We ran SG4 on Pb3Ga3Ge2SbO14 (space group P321) and found that its atomic volume is 13.8 Å³ per atom.
When La2NCl (space group R-3m) is calculated with MACE-MPA-0 (machine-learned potential), the incompressibility is 63 GPa.
We ran r2SCAN on Na2GeN2 (space group I4/mmm) and found that its calculated minimum direct band gap is 1.019 eV.
We ran r2SCAN on rhombohedral Cd₆HgSe₃Te₄ (space group #160) and found that its CBM effective mass is 0.06 m_e.
We ran HSE06+D3(BJ) on Bi2Te3-type diindium tritelluride (+4.5% [112̄0] uniaxial strain) and found that its density of electronic states g(E) within roughly 0.2 eV on either side of the Fermi level is 0.177 states/eV per atom, its energy difference ΔE with respect to the unstrained lattice is 11.39 meV per atom and its uniaxial normal stress (compression negative) is 2.603 GPa.
In the lab, TaAl3 (I4/mmm) shows a formation enthalpy of -95.3 kJ/mol (298 K, Knudsen effusion mass spectrometry). We ran HSE06 on hexagonal TaAl₃ (tantalum trialuminide) (space group #194) and found that its formation energy is -0.17 eV/atom.
We ran PBEsol on triclinic Pd₂Sn₂Sr (space group #2) and found that its atomic volume is 23.3 Å³ per atom.
We ran r2SCAN on tetragonal Cu₄IrNi (space group #123) and found that its density of electronic states g(E) within roughly 0.2 eV on either side of the Fermi level is 0.751 states/eV per atom, its unscreened plasma energy averaged over polarisation directions is 5.829 eV, its free-carrier plasma energy in the ab plane is 6.554 eV, its Drude ħω_p (c-axis component) is 4.002 eV, its orientationally averaged ρλ figure of merit is 7.595 10⁻¹⁶ Ω m² and its product of resistivity and electron mean free path in the ab plane is 5.938 10⁻¹⁶ Ω m².
When orthorhombic Mo₂Ti (space group #65) is calculated with AM05, the density of electronic states g(E) within roughly 0.2 eV on either side of the Fermi level is 1.103 states/eV per atom.
When HfSnSe3Te (space group P3m1) is calculated with vdW-DF3-opt1, the density of electronic states g(E) within roughly 0.2 eV on either side of the Fermi level is 0.130 states/eV per atom.
When rhombohedral HSe₂Ta (space group #160) (cell parameters taken from TaS₂H) is calculated with rVV10 (remark: without LO-TO splitting), the highest-frequency Γ mode without LO–TO splitting is 1375 cm^-1.
When rhombohedral CGaOSc (space group #166) (cell parameters taken from ScAlCO) is calculated with LDA, the calculated minimum direct band gap is 1.299 eV.
When trigonal Ga₃InSTe₃ (space group #156) (+2% biaxial strain in (0001), no Poisson relaxation) is calculated with rVV10, the calculated minimum direct band gap is 0.235 eV.
Measurements on N2 (Pa-3) find an optical gap of 8.5 eV (film, 6 K, VUV absorption). We ran r2SCAN+D3(BJ) on orthorhombic N (nitrogen) (space group #63) (-1.5% [010] uniaxial strain) and found that its calculated minimum direct band gap is 7.495 eV.
When cubic Ba₂Se₆SnTi (space group #225) is calculated with HSE06, the atomic volume is 27.6 Å³ per atom.
When tetragonal Hf₄InRh (space group #123) is calculated with PBEsol, the formation energy is -0.40 eV/atom.